Computed values

Calculations on TiWO5 [No. 6] (at 5 GPa) with GGA-PBE yield a cell volume per atom of 11.8 Å^3/atom.
With MACE-MPA-0 (machine-learned potential), we obtain for HZO (HfZrO4) [No. 166] a cell volume per atom of 11.2 Å^3/atom.
With MACE-MPA-0 (machine-learned potential), we obtain for Re2MoO9 [No. 123] ([110] axis strained uniaxially by -1%) a cell volume per atom of 13.8 Å^3/atom.
Calculations on Ga2AlAs3 [Imm2] (+4.5% biaxial strain in the (001) plane) with PET-OMat-S (machine-learned potential) yield a cell volume per atom of 24.8 Å^3/atom.
With MACE-MPA-0 (machine-learned potential), we obtain for Ti2IrPdSi4 [No. 6] (+1.5% (001) biaxial strain) a cell volume per atom of 14.3 Å^3/atom.
With GGA-PBEsol, we obtain for SnAl2GeO6 [No. 146] (+1.2% (0001) biaxial strain) a cell volume per atom of 10.4 Å^3/atom.
With GFN1-xTB (tight binding), we obtain for In4P2AsSb [No. 115] (at 4 GPa) a cell volume per atom of 27.0 Å^3/atom.
Calculations on Sc4InAl2GaN8 [P2/m] (-1% uniaxial strain along [010]) with GGA-PBEsol yield a cell volume per atom of 10.4 Å^3/atom.
Calculations on InScN2 [No. 156] (at 6 GPa) with GGA-PBE yield a cell volume per atom of 14.6 Å^3/atom.
Calculations on lead scandium tantalate (Pb2ScTaO6) [No. 123] (at 8 GPa) with r²SCAN yield a cell volume per atom of 12.9 Å^3/atom.
With optB88-vdW, we obtain for 2H-tungsten disulfide [No. 194] a cell volume per atom of 18.4 Å^3/atom. Experimentally, it has a volume of 17.68 Å³/atom (diffraction).
With GGA-PBE, we obtain for GeWO5 [No. 107] a cell volume per atom of 16.6 Å^3/atom.
With MACE-MPA-0+D3(BJ) (machine-learned potential), we obtain for In3Ga2As5 [No. 8] a cell volume per atom of 26.4 Å^3/atom.
With r²SCAN, we obtain for CsCl-type RhIn [Pm-3m] a cell volume per atom of 16.5 Å^3/atom. As measured, RhIn (Pm-3m) has a volume of 16.32 Å³/atom (diffraction).
With PET-OMAD-S (machine-learned potential), we obtain for SnGe9 [No. 44] (at 6 GPa) a cell volume per atom of 22.0 Å^3/atom.
Calculations on MoReS4 [No. 160] (at 1.5 GPa) with r²SCAN+D3(BJ) yield a cell volume per atom of 17.4 Å^3/atom.